Computed values

C3 Si2 Sn1 (P3m1, trigonal) was studied in rev-vdW-DF2, where its calculated bandgap equals 0.00 eV.

Within PBE0@PBE, HfMoO5 (Pm) (-1.5% uniaxial strain along [100]) is found to have a calculated bandgap of 2.73 eV.

Within SCAN, Au2 La1 (P6/mmm, hexagonal) is found to have a calculated bandgap of 0.00 eV.

Experimentally, PbWO4 (I41/a) at ambient pressure has a band gap of 4.7 eV (thermoluminescence and photocurrent). Within HSE06@PBE, scheelite-type PbWO₄ (I4₁/a, tetragonal) (6 GPa) is found to have a calculated bandgap of 4.20 eV.

Within HSE06@PBE, Ge3Si3N8 (C2) (+3.6% uniaxial strain along [100]) is found to have a calculated bandgap of 3.91 eV.

Within PBE, Al2 Bi1 La1 O6 (R32, rhombohedral) ((0001) plane strained biaxially by +1.5%) is found to have a calculated bandgap of 2.60 eV.

Within r2SCAN+rVV10, Ga8 Pb3 (Immm, orthorhombic) is found to have a calculated bandgap of 0.00 eV.

Within PBE0@PBE, Rb2GeS3 (C2/m) (+1% biaxial strain in the (100) plane, other dimensions held) is found to have a calculated bandgap of 4.05 eV.

Experiment gives Ba2 O6 Ti1 Zr1 (alloy, Pm-3m) a band gap of 3.3 eV (diffuse reflectance). Ba2 O6 Ti1 Zr1 (P4mm, tetragonal) (initial structure: P4mm) was studied in PBE, where its calculated bandgap equals 2.32 eV.

Within r2SCAN, inverse trirutile Cr₂WO₆ (spin-restricted) is found to have a calculated bandgap of 0.00 eV.

Within PBEsol, Ir1 Ru1 (R3̄m, rhombohedral) (applied [0001]–[11̄00] shear of +1.2%) is found to have a calculated bandgap of 0.00 eV.

Mg1 Te2 Zn1 (P3m1, trigonal) ((0001) plane strained biaxially by -1.2%) was studied in PBE+D3, where its calculated bandgap equals 1.49 eV.